Calculated properties

H2NiO2 in C2/m, no. 12 by r²SCAN+rVV10 → total magnetic moment per atom 0.00 μB/atom
Li2InGa2As in P3m1 by PBEsol → formation energy per atom -0.25 eV atom⁻¹
AlBSb2 in P3m1 by PBEsol → volume per atom 23.3 A^3/atom
BiPd in R-3m, no. 166 by PBE → volume per atom 22.5 A^3/atom [measured: BiPd (P63/mmc): volume = 22.04 Å³/atom (diffraction)]
HfNb2O8Zr in P-4m2, no. 115, under biaxial strain of +3% in the (001) plane, other dimensions fixed by WC (remark: doubtful) → DOS within ~0.4 eV of EF 0.502 states/eV per atom
cubic perovskite lanthanum aluminate by PBE → relative energy E_rel (reference: R-3c structure) 6.95 meV/atom
hexagonal close-packed osmium by SCAN (remark: doubtful) → DOS within ~0.2 eV of EF 0.530 states/eV per atom
AsCd2Mn2P in P4mm, no. 99 by PBEsol → volume per atom 16.6 A^3/atom